Simulation summary

## vacancy-ordered double perovskite Cs2TeCl6
HSE results
theoretical energy band gap: 3.55 eV
expt.: optical gap 2.51 eV (powder, optical absorption edge)

## tetragonal GaPt2Fe (I4/mmm), neutral Pt-on-Ga antisite defect, 32-atom host supercell, chemical potentials taken from the elemental phases
r²SCAN results
remark: doubtful: it includes the strain energy of another functional's geometry
E_f: 0.55 eV